DFT results

Task: estimate the r2SCAN meta-GGA result for Sr5Sn2P6 (space group Pbam).
Answer: mean atomic volume 27.1 Å^3/atom

Task: estimate the r2SCAN+rVV10 result for monoclinic CsInSe2 (space group C2/c).
Answer: mean atomic volume 35.2 Å^3/atom

Task: estimate the r2SCAN meta-GGA result for Hf5W2C6O2 (space group R-3m).
Answer: mean atomic volume 11.9 Å^3/atom

Q: What does r2SCAN meta-GGA give for rhombohedral germanium arsenide (GeAs) (space group R3m)?
A: The mean atomic volume is 23.2 Å^3/atom.

Task: estimate the r2SCAN+rVV10 result for monoclinic Pb3Bi24ThTe12Se12S4 (space group Cm).
Answer: mean atomic volume 31.8 Å^3/atom

Q: What does HSE06 hybrid DFT give for cubic Ce2Ho3Pa3O16 (space group Im-3m)?
A: The mean atomic volume is 12.8 Å^3/atom.

Q: What does r2SCAN meta-GGA give for tetragonal Ti6Mo2N7 (space group P4/mmm)?
A: The mean atomic volume is 10.0 Å^3/atom.

Task: estimate the r2SCAN meta-GGA result for tetragonal TiGeTe (space group P4/nmm).
Answer: mean atomic volume 21.7 Å^3/atom

Q: What does r2SCAN+rVV10 give for trigonal ThCu2As2 (space group P-3m1)?
A: The mean atomic volume is 19.6 Å^3/atom.

Q: What does HSE06 hybrid DFT give for tetragonal Li3Ba5Ag2Te5F5 (space group P-4)?
A: The mean atomic volume is 24.9 Å^3/atom.

Task: estimate the r2SCAN0 result for tetragonal strontium peroxide (SrO2) (space group I4/mmm).
Answer: mean atomic volume 13.7 Å^3/atom
Measurements on it find a volume of 13.76 Å³/atom (diffraction).

Q: What does r2SCAN meta-GGA give for monoclinic MnNb35N18 (space group Cm)?
A: The mean atomic volume is 13.4 Å^3/atom.